Compound & Symmetry & System & Theory & Theoretical band gap [eV] & expt. \\
\hline
MnSe & P63mc & - & HSE06 & 3.32 & MnSe (P63mc): band gap = 3.5 eV (nanostructure, optical gap) \\
Pt7Ti9N2 & Pm-3m & - & GGA-PBEsol & 0.00 & - \\
Ge2Si & Pmma & - & G0W0 with spin-orbit coupling & 0.82 & - \\
Rh2V3B4 & Immm & - & r²SCAN & 0.00 & - \\
AlAs & Pbam & - & HSE06 & 2.29 & AlAs (F-43m): band gap = 2.16 eV (approximate) \\
Zr3InBa16O24 & P1 & - & r²SCAN0 & 2.64 & - \\
Au2Hf & I4/mmm & NM calculation & r²SCAN & 0.00 & - \\
IrBa2SbO6 & Fm-3m & - & HSE06 & 0.98 & - \\
L21 AlTiPd2 & - & - & r²SCAN & 0.00 & - \\
ordered Ge0.1Si0.9 & C2221 & - & HSE06 & 1.82 & - \\
CuNaO2 & Cmcm & - & r²SCAN+U+rVV10 & 0.96 & - \\
In2Se5 & C2 & - & rev-vdW-DF2 & 0.99 & - \\